ordered Si0.5Ge0.5 (P2_1) (4:4 superlattice) was studied in HSEsol, where its onset of strong absorption (10 per μm) equals 1.754 eV, its reflectance at 589 nm equals 53.22 %, its refractive index at 589 nm equals 6.149, its extinction coefficient at 589 nm equals 1.211, its refractive index at 193 nm equals 0.967 and its extinction coefficient at 193 nm equals 2.805.
LaYAl2O6 (P4/mmm) (1 + 1 superlattice) was studied in evGW0@r²SCAN (remark: doubtful: the result may have an error that comes from the set-up or the analysis), where its onset of strong absorption (10 per μm) equals 6.570 eV, its refractive index at 193 nm equals 2.617 and its extinction coefficient at 193 nm equals 0.066.
Within rev-vdW-DF2, Ag2Tl2SeS (P4mm) (1:1 superlattice) is found to have an onset of strong absorption (10 per μm) of 0.941 eV, a reflectance at 589 nm of 40.21 %, a refractive index at 589 nm of 3.962, an extinction coefficient at 589 nm of 1.373, a refractive index at 193 nm of 1.383 and an extinction coefficient at 193 nm of 2.102.
Within r²SCAN+D3(BJ), ordered Cd0.5Hg0.5O (P2_1/c) (2:2 superlattice) is found to have an onset of strong absorption (10 per μm) of 2.086 eV, a reflectance at 589 nm of 21.63 %, a refractive index at 589 nm of 2.642, an extinction coefficient at 589 nm of 0.470, a refractive index at 193 nm of 1.727 and an extinction coefficient at 193 nm of 1.124.
B2AsP (P-4m2) (1:1 superlattice) was studied in HSE06, where its onset of strong absorption (10 per μm) equals 4.268 eV, its reflectance at 589 nm equals 24.46 %, its refractive index at 589 nm equals 2.957, its extinction coefficient at 589 nm equals 0.003, its refractive index at 193 nm equals 4.840 and its extinction coefficient at 193 nm equals 2.105.
VGa2PO8 (P-4) (1:1 superlattice) was studied in MS0, where its onset of strong absorption (10 per μm) equals 4.356 eV, its reflectance at 589 nm equals 6.759 %, its refractive index at 589 nm equals 1.703, its extinction coefficient at 589 nm equals 0.000, its refractive index at 193 nm equals 1.582 and its extinction coefficient at 193 nm equals 0.518.
Within PBEsol, ZrSnSi2O8 (P2/c) (2 + 2 superlattice) is found to have an onset of strong absorption (10 per μm) of 3.874 eV, a reflectance at 589 nm of 14.31 %, a refractive index at 589 nm of 2.217, an extinction coefficient at 589 nm of 0.000, a refractive index at 193 nm of 2.456 and an extinction coefficient at 193 nm of 0.574.
ordered Sn0.5Ge0.5Se2 (I-4) (1:1 superlattice) was studied in PBEsol, where its onset of strong absorption (10 per μm) equals 1.794 eV, its reflectance at 589 nm equals 36.15 %, its refractive index at 589 nm equals 3.679, its extinction coefficient at 589 nm equals 1.075, its refractive index at 193 nm equals 1.561 and its extinction coefficient at 193 nm equals 2.117.
indium mononitride (P4_2/mnm) was studied in B1WC (remark: doubtful: the result may have an error that comes from the set-up or the analysis), where its onset of strong absorption (10 per μm) equals 1.941 eV.
Within PBEsol, Sc2AgCuS4 (P222_1) (2:2 superlattice) is found to have an onset of strong absorption (10 per μm) of 2.053 eV, a reflectance at 589 nm of 36.08 %, a refractive index at 589 nm of 3.912, an extinction coefficient at 589 nm of 0.592, a refractive index at 193 nm of 1.795 and an extinction coefficient at 193 nm of 1.361.
K6OSeS (P3m1) (1:1 superlattice) was studied in HSE06, where its onset of strong absorption (10 per μm) equals 3.900 eV, its reflectance at 589 nm equals 9.577 %, its refractive index at 589 nm equals 1.896, its extinction coefficient at 589 nm equals 0.000, its refractive index at 193 nm equals 2.328 and its extinction coefficient at 193 nm equals 1.395.
cubic lanthanum aluminium oxide (Pm-3m) was studied in PBEsol, where its onset of strong absorption (10 per μm) equals 4.670 eV, its reflectance at 589 nm equals 15.23 %, its refractive index at 589 nm equals 2.280, its extinction coefficient at 589 nm equals 0.000, its refractive index at 193 nm equals 2.499 and its extinction coefficient at 193 nm equals 0.599. Experiment gives LaAlO3 (R-3c) a refractive index of 2 (at 1240 nm, spectroscopic ellipsometry).
Within RS-DDH, rhombohedral KNbO3 (R3m) is found to have an onset of strong absorption (10 per μm) of 5.129 eV, a reflectance at 589 nm of 13.28 %, a refractive index at 589 nm of 2.147, an extinction coefficient at 589 nm of 0.000, a refractive index at 193 nm of 2.569 and an extinction coefficient at 193 nm of 1.379. Experiment gives KNbO3 (Amm2) a refractive index of 2.3.
Within r2SCAN, Ga2Se2Te (I4_1md) is found to have an onset of strong absorption (10 per μm) of 2.813 eV, a reflectance at 589 nm of 24.61 %, a refractive index at 589 nm of 2.969, an extinction coefficient at 589 nm of 0.004, a refractive index at 193 nm of 1.927 and an extinction coefficient at 193 nm of 1.914.
dilanthanum trisulfide (P2_1/m) was studied in HSE06, where its onset of strong absorption (10 per μm) equals 3.264 eV, its reflectance at 589 nm equals 23.47 %, its refractive index at 589 nm equals 2.879, its extinction coefficient at 589 nm equals 0.022, its refractive index at 193 nm equals 2.562 and its extinction coefficient at 193 nm equals 1.954. In the lab, La2S3 (phase not stated) shows a refractive index of 2.85 (at 589 nm, only one index listed).
ZnMgC (P4/mmm) (2:2 superlattice) was studied in TM, where its onset of strong absorption (10 per μm) equals 2.052 eV, its reflectance at 589 nm equals 33.19 %, its refractive index at 589 nm equals 3.647, its extinction coefficient at 589 nm equals 0.491, its refractive index at 193 nm equals 1.816 and its extinction coefficient at 193 nm equals 2.724.
montroydite (mercury monoxide) (Pnma) was studied in mBEEF, where its onset of strong absorption (10 per μm) equals 2.814 eV, its reflectance at 589 nm equals 21.50 %, its refractive index at 589 nm equals 2.707, its extinction coefficient at 589 nm equals 0.230, its refractive index at 193 nm equals 1.818 and its extinction coefficient at 193 nm equals 1.133. Measurements on it find a refractive index of 2.5 (montroydite, orthorhombic, at 589 nm, single value).
Within mTASK, LiNbO3-type zinc metagermanate (R3c) is found to have an onset of strong absorption (10 per μm) of 5.016 eV, a reflectance at 589 nm of 9.707 %, a refractive index at 589 nm of 1.905, an extinction coefficient at 589 nm of 0.000, a refractive index at 193 nm of 2.103 and an extinction coefficient at 193 nm of 0.271.
Within B3LYP, Ga4Se4TeS (Imm2) (1 + 1 superlattice) is found to have an onset of strong absorption (10 per μm) of 3.678 eV, a reflectance at 589 nm of 18.56 %, a refractive index at 589 nm of 2.514, an extinction coefficient at 589 nm of 0.000, a refractive index at 193 nm of 2.539 and an extinction coefficient at 193 nm of 1.782.
CdLaCsS3 (Cmcm) was studied in HSE06, where its onset of strong absorption (10 per μm) equals 4.093 eV, its reflectance at 589 nm equals 14.59 %, its refractive index at 589 nm equals 2.236, its extinction coefficient at 589 nm equals 0.000, its refractive index at 193 nm equals 2.016 and its extinction coefficient at 193 nm equals 1.290.
K2LuLaF8 (P4/mmm) (1:1 superlattice) was studied in MS1, where its onset of strong absorption (10 per μm) equals 8.063 eV, its reflectance at 589 nm equals 4.309 %, its refractive index at 589 nm equals 1.524, its extinction coefficient at 589 nm equals 0.000, its refractive index at 193 nm equals 1.671 and its extinction coefficient at 193 nm equals 0.000.
InBiV2O8 (P2/c) (2 + 2 superlattice) was studied in HSE06, where its onset of strong absorption (10 per μm) equals 3.598 eV, its reflectance at 589 nm equals 18.07 %, its refractive index at 589 nm equals 2.479, its extinction coefficient at 589 nm equals 0.000, its refractive index at 193 nm equals 2.547 and its extinction coefficient at 193 nm equals 1.129.
Within PBEsol+D3, ordered Mg0.75Zn0.25S (P-43m) is found to have an onset of strong absorption (10 per μm) of 3.953 eV, a reflectance at 589 nm of 16.41 %, a refractive index at 589 nm of 2.362, an extinction coefficient at 589 nm of 0.000, a refractive index at 193 nm of 2.314 and an extinction coefficient at 193 nm of 1.922.
Within r2SCAN, Cu2AlGaS4 (P2221) (2 + 2 superlattice) is found to have an onset of strong absorption (10 per μm) of 2.609 eV, a reflectance at 589 nm of 23.45 %, a refractive index at 589 nm of 2.873, an extinction coefficient at 589 nm of 0.112, a refractive index at 193 nm of 2.563 and an extinction coefficient at 193 nm of 1.549.